First-principles data

Calculations on Ga4SiSe2 in R3m with DFT-PBE yield a mean atomic volume of 24.3 Å³/atom.

With DFT (r2SCAN), we obtain for Fe2ThSi2C in #123 a mean atomic volume of 14.0 Å³/atom.

With PBE0, we obtain for Sr2BaF6 in #164 a mean atomic volume of 17.5 Å³/atom.

Calculations on Cd(OH)2 in Pmn21 with r2SCAN+D4 yield a mean atomic volume of 9.7 Å³/atom. As measured, Cd(OH)2 (Cm) has a volume of 9.85 Å³/atom (diffraction).

Calculations on In2BaAs2 in #166 with DFT (r2SCAN) yield a mean atomic volume of 30.4 Å³/atom.

Calculations on K2OsSbO6 in Imma with DFT (r2SCAN) yield a mean atomic volume of 14.2 Å³/atom.

With r2SCAN+U, we obtain for CrVO(PO4) in C2/c a mean atomic volume of 11.0 Å³/atom.

With DFT (r2SCAN), we obtain for ReNiBiO6 in #4 a mean atomic volume of 14.8 Å³/atom.

With r2SCAN+rVV10, we obtain for SnAg2Te2 in #164 a mean atomic volume of 27.2 Å³/atom.

With DFT (r2SCAN), we obtain for Pt7U3 in #139 a mean atomic volume of 19.0 Å³/atom.

With DFT (r2SCAN), we obtain for double perovskite FeCoLa2O6 in #14 a mean atomic volume of 11.6 Å³/atom.

With r2SCAN+rVV10, we obtain for Mg3SbAs in #160 a mean atomic volume of 26.3 Å³/atom.

With r2SCAN+U, we obtain for Co2Sc3F15 in Pmm2 a mean atomic volume of 15.9 Å³/atom.

Calculations on HfPrAs in #129 with r2SCAN+rVV10 yield a mean atomic volume of 23.6 Å³/atom.

With DFT (r2SCAN), we obtain for Ta3MgH6 in #164 a mean atomic volume of 8.9 Å³/atom.

Calculations on RhScS3 in #148 with DFT (r2SCAN) yield a mean atomic volume of 19.7 Å³/atom.

Calculations on Ni2ZrMgSb2 in #115 with DFT-PBE yield a mean atomic volume of 19.1 Å³/atom.

Calculations on PtCa4O6 in #167 with DFT (r2SCAN) yield a mean atomic volume of 12.8 Å³/atom. In the lab, PtCa4O6 (R-3c) shows a volume of 12.87 Å³/atom (296 K, diffraction).

Calculations on Al3Ni2La in #63 with DFT (r2SCAN) yield a mean atomic volume of 16.8 Å³/atom. When Al3Ni2La (Cmcm) is measured, the volume is 17.06 Å³/atom (diffraction).

Calculations on V6Ni16Si7 in Fm-3m with DFT (r2SCAN) yield a mean atomic volume of 11.5 Å³/atom.

Calculations on WScB4 in #71 with DFT (r2SCAN) yield a mean atomic volume of 9.1 Å³/atom.

With DFT (r2SCAN), we obtain for Al2ZnPd2 in #164 a mean atomic volume of 15.9 Å³/atom.

With r2SCAN+U, we obtain for LiCoVSiO6 in C2 a mean atomic volume of 11.3 Å³/atom.

With r2SCAN+U, we obtain for MoSi2O9As in #37 a mean atomic volume of 13.2 Å³/atom.